In experiments on HoCrO3 (Pnma), the band gap is 3.29 eV (powder, UV-Vis diffuse reflectance) and the optical gap is 3.29 eV (from a Tauc plot for direct transitions, at an unstated temperature, by diffuse reflectance, on a powder). When orthorhombic HoCrO3 (holmium chromite) (space group Pnma, no. 62) is calculated with HSE (remark: 4f levels left out), the calculated least direct gap is 4.51 eV and the calculated band gap with spin-orbit coupling is 4.41 eV.
We ran r²SCAN, from the optical spectrum on orthorhombic Cu5Ge2 (space group Cmcm, no. 63) and found that its plasma energy of the free electrons is 7.32 eV.